We ran PBEsol on hexagonal SrPdGa (space group P-6m2, hexagonal) and found that its computed Eg is 0.00 eV. We ran HSE06 on trigonal Li2BaTe2 (space group P-3m1, trigonal) and found that its computed Eg is 2.87 eV. When tetragonal TiCuAl2 (space group P4/mmm, tetragonal) (on the lattice of ScCuAl2) is calculated with PBEsol+DMFT, the computed Eg is 0.00 eV. We ran r2SCAN on orthorhombic Pb3SnSe4 (space group Cmmm, orthorhombic) and found that its computed Eg is 0.16 eV. We ran HSE06 on Ti5W (space group Cmmm) and found that its computed Eg is 0.00 eV. When orthorhombic Ge2Sn4SiC (space group Amm2, orthorhombic) (+0.8% uniaxial strain along [100]) is calculated with r2SCAN, the computed Eg is 0.00 eV. We ran PBEsol+D3(BJ) on NaInTe2 (space group R-3m) and found that its computed Eg is 0.00 eV. We ran evGW0@r²SCAN on tetragonal InGaAl2N4 (space group I-42m, tetragonal) (+2.4% biaxial strain in the (001) plane) and found that its computed Eg is 3.29 eV. We ran RS-DDH on rhombohedral Pb3MgSe2Te2 (space group R3m, rhombohedral) and found that its computed Eg is 0.88 eV. When cubic TiPdNiSn (space group F-43m, cubic) is calculated with BLYP, the computed Eg is 0.00 eV. We ran GW (G₀W₀@PBEsol) on monoclinic HfH2Se2 (space group C2/m, monoclinic) and found that its computed Eg is 1.54 eV. We ran LDA on tetragonal ordered Hf0.5Zr0.5Au (space group P4mm, tetragonal) and found that its computed Eg is 0.00 eV. We ran r²SCAN+SOC on Nb2VC3 (space group P4/mmm) and found that its computed Eg is 0.00 eV. When LaLuNiCu (space group Amm2) is calculated with HSE06, the computed Eg is 0.00 eV. We ran DD-r²SCANH on CsRb3Tl2In2Te4 (space group Pm) and found that its computed Eg is 1.96 eV. When fluorite CaF2 is calculated with PBEsol, the computed Eg is 7.25 eV. Measurements on it find a band gap of 12.0 eV. We ran LDA on rhombohedral Cd2ScBiO6 (space group R3, rhombohedral) and found that its computed Eg is 1.20 eV. When hexagonal Ti3Ir2NiGa3 (space group P-62m, hexagonal) is calculated with r2SCAN, the computed Eg is 0.00 eV. When Ca2SCl2 (space group R-3m) is calculated with LDA, the computed Eg is 3.45 eV. We ran r²SCAN0 on Al4SbP3 (space group Amm2) and found that its computed Eg is 1.83 eV. When trigonal TiO2 (space group P3_221, trigonal) is calculated with GW (G₀W₀@HSE06), the computed Eg is 6.27 eV. Experimentally, TiO2 (anatase, I41/amd) has a band gap of 3.2 eV (bulk). We ran HSE06 on tetragonal WMo2Cr (space group P4/mmm, tetragonal) and found that its computed Eg is 0.00 eV. We ran MS2 on Ba4SnP (space group P4/mmm) (on the lattice of Sr4SnP) and found that its computed Eg is 0.00 eV. When orthorhombic NaAu2PSe4 (space group I222, orthorhombic) (at 1.5 GPa) is calculated with mBJ, the computed Eg is 1.28 eV.